ordered BiSbTe1.25Se1.75 (P2/m, #10) / DFT-HSE06 (remark: doubtful: the step to a band edge, which was taken from another method's bands, may not hold here) / computed band gap 0.00 eV
La2Ni2I (P-6m2), (11-20) surface, 4.1 Å film / DFT (LDA) / computed band gap 0.00 eV
KSb (P2_1/c, #14), (010) face, 7.1 Å film / DFT-PBE / computed band gap 0.22 eV [expt.: bulk KSb (P21/c): band gap 0.9 eV]
BN (P-6m2) / AM05 / computed band gap 4.26 eV [expt.: optical gap 6.04 eV (deep-UV cryogenic micro-photoluminescence of the exciton)]
ZnSO4 (I-4) / HSE06@PBE / computed band gap 6.43 eV
ordered Nb0.5Ta0.5Mo (Fm-3m, #225), (110) face, 4.5 Å film / WC / computed band gap 0.00 eV
Ge2Bi2Te5 (Cm, #8) / WC / computed band gap 0.24 eV
MoO3-II (P21/m), sheet, 2 layers / HSE06@PBE / computed band gap 3.28 eV [expt.: bulk MoO3 (orthorhombic alpha-MoO3, Pnma): band gap 3.2 eV]
Tl2Cs2Cl3F3 (R3m, #160) / DFT-HSE06 / computed band gap 3.22 eV
GeSiO4 (P21/c), (001) surface, 9.4 Å film / DFT-r2SCAN / computed band gap 3.26 eV
SnPbO2 (Pmm2, #25) / rVV10 / computed band gap 0.32 eV
ScSbGe2Se5 (P3m1) / PBE+rVV10L / computed band gap 0.64 eV